We ran GW (G₀W₀@r2SCAN) on gallium tantalate (GaTaO4) (space group C2/m) and found that its theoretical band gap is 6.2 eV. In experiments on GaTaO4 (P2/c), the band gap is 4.61 eV (powder, diffuse reflectance).
We ran MS0 on ZnBeTe2 (space group P-4m2) and found that its theoretical band gap is 1.9 eV.
We ran hybrid DFT (HSE06) on AlBN2 (space group Pmc21) and found that its theoretical band gap is 5.5 eV.
We ran PBEsol+DMFT on β-GaCo (at 6 gigapascals) and found that its theoretical band gap is 0.0 eV.
We ran DFT (r2SCAN) on Al3Ir2Fe (space group P4/mmm) and found that its theoretical band gap is 0.0 eV.
We ran HSEsol on Ni2AgSn (space group P63/mmc) (on the lattice of Ni2InSn) and found that its theoretical band gap is 0.0 eV.
When CdZnS2 (space group R3m) is calculated with hybrid DFT (HSE06), the theoretical band gap is 2.4 eV.
We ran hybrid DFT (HSE06) on GaIn5As6 (space group P3m1) and found that its theoretical band gap is 0.3 eV.